Computed values

- CoO<sub>8</sub>S<sub>2</sub>Tl in C2/m: DFT (r2SCAN) V/N 14 Å3/atom
- Sr5CaPb3 in Imm2: DFT (r2SCAN) V/N 42 Å3/atom
- TeO2 in Fm-3m: r²SCAN+D4 V/N 13 Å3/atom; vs measured: TeO2 (P41212): volume 14.70 Å³/atom (diffraction)
- CuRb<sub>2</sub>Se<sub>4</sub>Ta in Fddd: DFT (r2SCAN) V/N 32 Å3/atom; vs measured: volume 31.01 Å³/atom (diffraction)
- AlIn<sub>6</sub>IrO<sub>8</sub>Si in F-43m: DFT (PBE) V/N 15 Å3/atom
- PmAu2Bi in Fm-3m: DFT (r2SCAN) V/N 24 Å3/atom
- CoGaLu in Pnma: DFT (r2SCAN) V/N 16 Å3/atom
- Au<sub>2</sub>HfNi<sub>3</sub> in Pmn2<sub>1</sub>: DFT (r2SCAN) V/N 14 Å3/atom